Simulation summary

Ta3W (Pm-3n, cubic) was studied in PBEsol, where its atomic volume equals 17 Å³ per atom. Within r²SCAN, Ta6Ni3Pt (Amm2) is found to have an atomic volume of 16 Å³ per atom. Hf2Zr3TaCu2 (I4mm) was studied in r²SCAN, where its atomic volume equals 19 Å³ per atom. Within r²SCAN, TiTa2W3 (Amm2, orthorhombic) is found to have an atomic volume of 17 Å³ per atom. Within r²SCAN, ordered Rb2Se0.5S2.5 (Cm, monoclinic) is found to have an atomic volume of 31 Å³ per atom. PtS2 (P63mc) (+1.6% biaxial strain in the (0001) plane) was studied in r²SCAN+D3(BJ), where its atomic volume equals 19 Å³ per atom. Experiment gives unstrained PtS2 (P-3m1) a volume of 18.26 Å³/atom (diffraction). FePt2Pd (P4/mmm) was studied in LDA (remark: not the ground state), where its atomic volume equals 14 Å³ per atom. Within r²SCAN+D3(BJ), Sc3In3AlGaN8 (P2/m, monoclinic) is found to have an atomic volume of 11 Å³ per atom. TiRuGe (P-6m2, hexagonal) was studied in SevenNet-l3i5 (machine-learned potential), where its atomic volume equals 15 Å³ per atom. chalcopyrite ZnSiN2 ((110)-plane biaxial strain: +1%) was studied in r²SCAN, where its atomic volume equals 10 Å³ per atom. Mg2ScWS3O3 (P1, triclinic) was studied in PBEsol, where its atomic volume equals 16 Å³ per atom. Within r²SCAN, BeCuSn2As4 (I-42m, tetragonal) is found to have an atomic volume of 23 Å³ per atom. ordered Sn0.6Si0.3Ge0.1 (R3m, rhombohedral) (-0.5% strain applied along the [11-20] axis) was studied in LDA, where its atomic volume equals 27 Å³ per atom. Within HSE06, CaGe (Cmcm, orthorhombic) is found to have an atomic volume of 25 Å³ per atom. Within PET-OMat-S (machine-learned potential), ordered HgSi0.25Ge0.75 (R3m, rhombohedral) is found to have an atomic volume of 28 Å³ per atom. Within rVV10, Au4H4Se3S (Cm, monoclinic) is found to have an atomic volume of 21 Å³ per atom.